PET-MAD-S 1.6 (machine-learned potential) predicts that Zn₂GeGa₅ [P3m1, trigonal] has a volume of 20 Å³/atom.
PBE+SOC gives GaBNP [P3m1, trigonal] a volume of 12 Å³/atom.
GFN1-xTB (tight binding) gives Al5PAs4 [R3m] (+3% biaxial strain in the (0001) plane) a volume of 22 Å³/atom.
rigid-ion Morse (force field) predicts that dicobalt silicate [Fd3̄m, cubic] (+0.5% biaxial strain in the (001) plane) has a volume of 10 Å³/atom. In experiments on unstrained Co2SiO4 (Pnma), the volume is 10.56 Å³/atom (300 K, diffraction).
PBEsol predicts that NiYbSb half-Heusler has a volume of 20 Å³/atom. Experiment gives it a volume of 20.23 Å³/atom (diffraction).
PET-OMat-S (machine-learned potential) predicts that TaZr₃C₄ [Pm3̄m, cubic] has a volume of 13 Å³/atom.
PBEsol gives zinc-blende indium monoantimonide (+1% biaxial strain in the (111) plane) a volume of 35 Å³/atom. Measurements on unstrained InSb (F-43m) find a volume of 34.12 Å³/atom (diffraction).
GFN1-xTB (tight binding) gives lonsdaleite germanium (-3% biaxial strain in the (0001) plane) a volume of 23 Å³/atom. As measured, unstrained Ge (Fd-3m) has a volume of 22.64 Å³/atom (298 K, diffraction).
PBE+D4 predicts that Bi₃Te₂O [P3̄m1, trigonal] has a volume of 28 Å³/atom.
LDA gives ordered GaTe₀.₂₅Se₀.₇₅ [P3m1, trigonal] a volume of 25 Å³/atom.
PBEsol gives GeBi₂S₂Te₂ [I4̄m2, tetragonal] a volume of 27 Å³/atom.
optB88-vdW predicts that LiCuF2 [P4/mmm] (remark: doubtful: it relaxed to a cell whose proportions differ from the given one's by over 8%) has a volume of 11 Å³/atom.
PBEsol predicts that ordered Sn₀.₅Ge₀.₅O₂ [Cmmm, orthorhombic] has a volume of 11 Å³/atom.
PBEsol gives rock-salt calcium monoselenide [Fm3̄m, cubic] (+1.5% uniaxial strain along [110]) a volume of 25 Å³/atom.
EAM (force field) gives Cu₂Pt₃Co [P3m1, trigonal] a volume of 13 Å³/atom.
LDA gives SnGe₁₃ [Cm, monoclinic] (-2% biaxial strain in the (010) plane) a volume of 22 Å³/atom.
PET-OMat-S (machine-learned potential) gives ordered In₀.₅Al₀.₅P₀.₅Sb₀.₅ [R3m, rhombohedral] a volume of 28 Å³/atom.
optB88-vdW predicts that CsSbP₂O₈ [P3̄, trigonal] (-0.8% uniaxial strain along [0001]) has a volume of 16 Å³/atom. As measured, unstrained CsSbP2O8 (P-3) has a volume of 15.50 Å³/atom (293 K, diffraction).
PBEsol gives NbCrN₂ [P6̄m2, hexagonal] (spins alternating (10-10) planes) a volume of 9 Å³/atom.
PET-MAD-S 1.6 (machine-learned potential) gives ordered Hf₀.₅Ti₀.₅N [Pmmn, orthorhombic] (-2% biaxial strain in the (001) plane) a volume of 10 Å³/atom.
EAM (force field) gives Mo₄TaTi [P2/m, monoclinic] (+1.5% biaxial strain in the (001) plane) a volume of 17 Å³/atom.
PET-OMat-S (machine-learned potential) predicts that Ni₂PdCoFe₆ [P4mm, tetragonal] (+1.5% uniaxial strain along [100]) has a volume of 12 Å³/atom.
CHGNet 0.3.0+D3(BJ) (machine-learned potential) predicts that Al₂In₂YN₅ [Cm, monoclinic] (+1% uniaxial strain along [010]) has a volume of 14 Å³/atom.
PBE gives SnTiBa₂O₆ [P4/mmm, tetragonal] (-0.75% biaxial strain in the (001) plane) a volume of 14 Å³/atom.
PBE gives Al₃PAs₂ [Imm2, orthorhombic] a volume of 23 Å³/atom.
r2SCAN+rVV10 predicts that Al₂CuAg [P6̄m2, hexagonal] has a volume of 15 Å³/atom.
PBE+D3(BJ) predicts that silicon(IV) oxide [P6₂22, hexagonal] (-1% biaxial strain in the (0001) plane) has a volume of 14 Å³/atom. Experimentally, unstrained SiO2 (P6222) has a volume of 13.23 Å³/atom (diffraction).
PBE+SOC predicts that layered lithium niobite (at 1.5 GPa) has a volume of 10 Å³/atom. In experiments on LiNbO2 (P63/mmc) at ambient pressure, the volume is 9.66 Å³/atom (diffraction).
PBEsol gives WTaCN [Pmm2, orthorhombic] (-2% biaxial strain in the (001) plane) a volume of 10 Å³/atom.
r2SCAN+D3(BJ) predicts that AlB4N3P2 [Cm] has a volume of 13 Å³/atom.
rVV10 gives AlN [P-6m2] a volume of 13 Å³/atom. Experimentally, AlN (P63mc) has a volume of 10.43 Å³/atom (diffraction).
rVV10 predicts that NbTi₃O₈ [P2/m, monoclinic] (-1.5% biaxial strain in the (100) plane) has a volume of 11 Å³/atom.